DFT results

DFT (LDA) run on monoclinic ordered Sn0.5Ge0.5S0.25Se0.75 [No. 6], +1.8% [010]/[001] shear strain (remark: doubtful) finished: electron band mass = 0.22 m_0
DFT-PBEsol run on trigonal ordered AlAs0.5Sb0.5 [No. 156], biaxial ε∥ = -2%, (0001) plane finished: calculated bandgap energy = 0.4 eV
DFT-r2SCAN run on cubic As1 Li6 O8 P1 [No. 195] finished: hole effective mass mh* harmonically averaged over directions = 1.948 m_0
DFT-PBE run on orthorhombic ordered Hf0.25Zr0.5Ti0.25N [No. 25], uniaxial strain ∥ [100]: +2% finished: longest center-to-vertex distance in the Ti coordination polyhedron = 2.241 Å, ⟨ε⊥⟩ = -0.409 %
r²SCAN+rVV10 run on orthorhombic Hf2 O8 Ti1 W1 [No. 47], uniaxial strain ∥ [100]: +2.4% finished: N(E) within ~0.4 eV of EF = 0.206 states/eV per atom, spin polarization ratio near the Fermi energy = 94.32 %, maximum atom-resolved spin moment = 1.410 μ_B
PET-OMAD-S (machine-learned potential) run on trigonal C2 Lu2 Mg1 [No. 164] finished: V/N = 15 Å3/atom
MACE-MPA-0 (machine-learned potential) run on rhombohedral ordered ScGa0.5Al0.5O3 [No. 146] finished: V/N = 11 Å3/atom
DFT-PBE run on anti-NiAs-type niobium nitride, initial space group P63/mmc finished: V/N = 11 Å3/atom; vs measured: volume 10.55 Å³/atom (diffraction)
DFT-HSE06 run on zinc oxide, sheet finished: IP = 4.9 eV
DFT (LDA) run on rhombohedral Ga1 In1 O3 [No. 155] finished: electron band mass = 0.15 m_0
AM05 run on hexagonal Mn3 Sn2 Zr3 [No. 187] finished: formation energy per atom = 0.0 eV atom⁻¹
DFT-HSE06 run on rhombohedral Mo2 O11 Ta1 V1 [No. 160] finished: calculated smallest valence-to-conduction band gap at the same k-point = 2.485 eV